monoclinic RuNiAl2 (P21, #4) / PBEsol / enthalpy of formation: -0.54 eV/atom
cubic Fe3Co (Pm-3m, #221) / PBEsol (remark: doubtful) / enthalpy of formation: 0.08 eV/atom
orthorhombic KCuNiO2 (Cmcm, #63) / PBE+U / enthalpy of formation: -0.92 eV/atom
rhombohedral ordered In0.2Ga0.2Al0.6As (R3m, #160) / PET-MAD-S 1.6 (machine-learned potential) / enthalpy of formation: -0.52 eV/atom
stannite Cu2HgSiTe4 (I-42m, #121) / PBE / enthalpy of formation: -0.13 eV/atom
monoclinic Zr2SnMoSe8 (P2/m, #10) / rVV10 / enthalpy of formation: -0.79 eV/atom
orthorhombic ordered GeZr0.5Ti0.5O3 (Amm2, #38) / LDA (remark: doubtful: it includes the strain energy of another functional's geometry) / enthalpy of formation: -2.56 eV/atom
tetragonal NaAgF2 (P4/mmm, #123) / PET-MAD-S 1.6 (machine-learned potential) / enthalpy of formation: -2.02 eV/atom
tetragonal silver indium telluride (AgInTe2) (P-4m2, #115) / PBEsol / enthalpy of formation: -0.21 eV/atom [observed: AgInTe2 (I-42d): formation enthalpy -115 kJ/mol (at 298 K, by electromotive force measurements)]
cubic WGe (P213, #198) / PET-MAD-S 1.6 (machine-learned potential) / enthalpy of formation: 0.15 eV/atom
rhombohedral PbHgTe2 (R-3m, #166) / PBE / enthalpy of formation: -0.19 eV/atom
tetragonal PbSrSn2O6 (P4/mmm, #123) / PBEsol / enthalpy of formation: -1.88 eV/atom